Compound, Symmetry, Method, Result, experiment
Ho-Pt compound HoPt2, "Fd-3m, No. 227", optB86b-vdW, formation energy -1.13 eV/atom, -
α-sodium thioantimonate, -, HSE06, volume 23.7 Å³/atom, volume 23.39 Å³/atom (diffraction)